Calculated properties

revPBE+D3 gives PrAlO3 (space group R-3c) a lattice constant a of 5.363 angstrom and a c of 12.992 angstrom. In the lab, it shows a = 5.35, c = 13.047 Å (diffraction).

BLYP predicts that Cu2ZnGeSe4 (space group I-4) has a lattice constant a of 5.793 angstrom and a c of 11.514 angstrom. Experiment gives Cu2ZnGeSe4 (I-4) a = 5.61 Å (X-ray diffraction).